Task: estimate the MS2 result for I3P3Zr2 in Pm, No. 6.
Answer: calculated electronic band gap 0.00 eV

Q: What does RPBE give for ClOPSb2 in P4/nmm, No. 129?
A: The DOS within ~0.2 eV of E_F is 0.181 states/eV per atom.

Task: estimate the PET-OMat-S (machine-learned potential) result for AuCl2Li in P4/mmm, No. 123.
Answer: minimum optical phonon frequency ω_min at the Γ point (imaginary modes negative) -131.5 cm-1

Experiment gives InP3 (R-3m) a volume of 19.79 Å³/atom (diffraction).
Q: What does PET-OMat-S (machine-learned potential) give for indium triphosphide in R-3m, No. 166?
A: The cell volume per atom is 20.6 Å3/atom.

Task: estimate the MACE-MPA-0 (machine-learned potential) result for palladium(II) selenide in P42/m, No. 84.
Answer: K_0 87 GPa

Q: What does GGA-PBEsol give for Ca6CoO12Ti2Zn in R32, No. 155?
A: The cell volume per atom is 11.7 Å3/atom.

Task: estimate the GGA-PBE result for ordered In0.75Ga0.25Sb in R3m, No. 160 (uniaxially strained by +1.5% along [0001]).
Answer: a-axis lattice constant 4.612 Å, c-axis lattice parameter 91.74 Å, crystallographic density D_x 5.313 g/cm³, average nearest-neighbor distance 2.818 Å, shortest In–X distance (X in the first shell) 2.852 Å and maximum first-shell In–neighbour separation r_max 2.893 Å

Task: estimate the GGA-PBEsol result for beryllium sulfide in P42/mnm, No. 136.
Answer: hole eff. mass (directional harmonic avg.) 0.623 m_0

Q: What does GGA-PBE give for GePbCSn in P-4m2?
A: The cell volume per atom is 24.2 Å3/atom.

Q: What does GGA-PBE give for Ga2InO6Y in Cm, No. 8 (uniaxially strained by -1.2% along [100])?
A: The a-axis lattice constant is 12.24 Å, the cell parameter along the b axis is 3.391 Å, the c-axis lattice parameter is 6.168 Å, the crystallographic density D_x is 5.736 g/cm³, the average nearest-neighbor distance is 1.965 Å and the shortest Ga–X distance (X in the first shell) is 1.855 Å.

Q: What does GGA-PBEsol give for Nb2O6PbSn in P4/mmm, No. 123?
A: The crystallographic density D_x is 7.714 g/cm³, the average nearest-neighbor distance is 2.179 Å, the a-axis lattice constant is 4.031 Å, the c-axis lattice parameter is 8.050 Å and the mean bond length between the Nb site and its 6 nearest neighbours is 2.015 Å.

Q: What does SevenNet-0 (machine-learned potential) give for Cu6Ir3Pt in P-6m2, No. 187 (pressure: 4 GPa)?
A: The cell volume per atom is 13.2 Å3/atom.

Task: estimate the PET-OMAD-S (machine-learned potential) result for NiPtSi2 in Pmn21, No. 31 ((010)-plane biaxial strain: -3.6%).
Answer: cell volume per atom 13.1 Å3/atom

Task: estimate the PBE+D3(BJ) result for Au5Br4H in I4/mmm, No. 139.
Answer: cell volume per atom 26.7 Å3/atom

Q: What does GGA-PBE give for PdPt3Ge4 in Pm (+2.25% biaxial strain in the (010) plane)?
A: The DOS within ~0.2 eV of E_F is 0.273 states/eV per atom, the E_strain is 8.041 meV/atom and the mean in-plane normal stress in the tension-positive convention is 3.231 GPa.

Q: What does HSE06@PBE give for CaCdF4 in Cmmm, No. 65?
A: The calculated minimum direct energy gap is 6.611 eV.

Q: What does PET-OMat-S (machine-learned potential) give for CoRh in Pm-3m, No. 221 (remark: not the ground state)?
A: The energy per atom referenced to the Cmmm structure is -57.81 meV/atom.

Experimentally, ZrO2 (phase not stated) has a formation enthalpy of -1101.3 kJ/mol (298 K).
Q: What does GGA-PBEsol give for anatase-type zirconia?
A: The ΔE_f is -3.50 eV atom⁻¹.

Q: What does r2SCAN meta-GGA give for magnesium orthostannate in Pbam, No. 55?
A: The K_0 is 149 GPa.

Q: What does GGA-PBEsol give for ilmenite-type zinc metasilicate?
A: The calculated minimum direct energy gap is 4.109 eV.

Task: estimate the GGA-PBE result for Se2Te4Zr3 in P3m1, No. 156.
Answer: DOS within ~0.2 eV of E_F 0.287 states/eV per atom

Task: estimate the GGA-PBEsol result for a 2D sheet of ordered Hf0.5Zr0.5Se5 (biaxial in-plane strain ε = +1%).
Answer: E_strain 1.925 meV/atom and avg. in-plane σ_2D (tension > 0) 0.839 N/m

Task: estimate the GGA-PBE result for CaCeO7Zr2 in Imma, No. 74 ((100)-plane biaxial strain: +3%).
Answer: cell volume per atom 14.3 Å3/atom

Q: What does DFT-LDA give for a 2D sheet of FeMnSSe (+2.4% in-plane uniaxial strain perpendicular to the shortest lattice vector) (remark: doubtful)?
A: The net magnetic moment μ is 0.29 μ_B/atom.